ordered Ga₀.₅Al₀.₅Sb in #160 | hybrid DFT (HSE06) | calculated bandgap: 0.97 eV
CuBS2 in I-42d | TASK | calculated bandgap: 2.29 eV; vs experimental value: optical gap = 3.61 eV (at an unstated temperature, by diffuse reflectance, on a powder)
Be2Al2Si2P5N in P1, -3.6% uniaxial strain along [100] | M08-HX | calculated bandgap: 3.57 eV
HfPtZn4 in P6/mmm | DFT (r2SCAN) | calculated bandgap: 0.00 eV
NbS₂ (niobium disulfide) in #166, (0001) in-plane biaxial strain of -0.5% | HSE06+D3(BJ) | calculated bandgap: 0.00 eV; vs experimental value: unstrained NbS2 (2H, P63/mmc): band gap = 0 eV (a metal, no gap)
GeSi5 in I-4m2, at 3 GPa | SCAN0 | calculated bandgap: 1.82 eV
B₃AlP₃As in #25 | PBEsol+D3 | calculated bandgap: 0.00 eV
Ag₂WTe₄ in #121 | rVV10 | calculated bandgap: 0.50 eV
Ge3N4 in I-43d | hybrid DFT (HSE06) | calculated bandgap: 3.47 eV
Ga₆PAs₅ in #115 | DFT-PBEsol | calculated bandgap: 0.62 eV
PbZnSnTe₃ in #44 | hybrid DFT (HSE06) | calculated bandgap: 0.00 eV
ordered GeSe₀.₅S₀.₅ in #8 | mBEEF | calculated bandgap: 0.35 eV; vs experimental value: GeSe0.5S0.5 (alloy, Pnma): band gap = 1.28 eV (optical absorption)